Computed values

PBEsol0 gives Sr2SnTiO6 (P4/mmm) a calculated energy gap of 4.1 eV. PBE+rVV10L gives Zn<sub>2</sub>NCl (No. 156) a lowest optical phonon frequency at Γ (imaginary shown as negative) of 72.10 1/cm. In the lab, unstrained SiO2 (P6222) shows a volume of 13.23 Å³/atom (diffraction). Tersoff (force field) predicts that SiO2 (P6222) (+1.5% biaxial strain in the (10-10) plane) has an atomic volume of 14 A^3/atom. GGA-PBEsol predicts that PbZnTe<sub>2</sub> (No. 166) (at 4 GPa) has an electronic DOS in a window of about ±0.2 eV centered on the Fermi energy of 0.235 states/eV per atom and an average v<sub>F</sub> of 6.915 10⁵ m/s. GGA-PBEsol gives Sr<sub>2</sub>ZrPbO<sub>6</sub> (No. 25) a conduction-band effective mass of 0.30 m₀. GGA-PBEsol gives ordered Ga<sub>0.25</sub>Al<sub>0.75</sub>N (No. 115) (at 15 GPa) a lowest optical phonon frequency at Γ (imaginary shown as negative) of 184.1 1/cm, a one-third of the trace of the high-frequency dielectric tensor of 4.747, a long-wavelength refractive index n<sub>∞</sub> averaged over polarisation directions of 2.179 and a birefringence Δn (n<sub>e</sub> − n<sub>o</sub>) of 0.002. GGA-PBE predicts that FeNiB2 (Pmn21) (+1.2% biaxial strain in the (001) plane) has an a-axis lattice constant of 3.109 Å, a b of 5.263 Å, a c of 3.926 Å, a ρ of 7.039 g/cc, an average nearest-neighbour interatomic distance of 1.969 Å and a min. Fe–1NN distance of 2.042 Å. Experiment gives C (Fd-3m) a volume of 5.67 Å³/atom (313 K, diffraction). DFT-LDA predicts that diamond (C) has an atomic volume of 6 A^3/atom. MACE-MPA-0 (machine-learned potential) predicts that cubic Bi<sub>2</sub>Sn<sub>2</sub>O<sub>7</sub> ([001] axis strained uniaxially by -1%) has an E<sub>strained</sub> − E<sub>unstrained</sub> of 0.881 meV atom⁻¹ and an applied uniaxial stress (σ > 0 for tension) of -2.020 GPa. In the lab, InN (F-43m) shows a highest zone-centre phonon of 457 cm⁻¹ (film, Raman scattering). PET-OMAD-S (machine-learned potential) gives wurtzite InN (sheared by +1.5% between the [11-20] and [0001] axes) (remark: without LO-TO splitting) an ω<sub>max</sub>(Γ) of 554 1/cm. optB88-vdW predicts that LaRhGe<sub>3</sub> (No. 107) has an electronic DOS in a window of about ±0.2 eV centered on the Fermi energy of 0.333 states/eV per atom. PET-OMat-S (machine-learned potential) predicts that Sn2CdSeTe2 (P3m1) has a lowest optical phonon frequency at Γ (imaginary shown as negative) of 41.70 1/cm.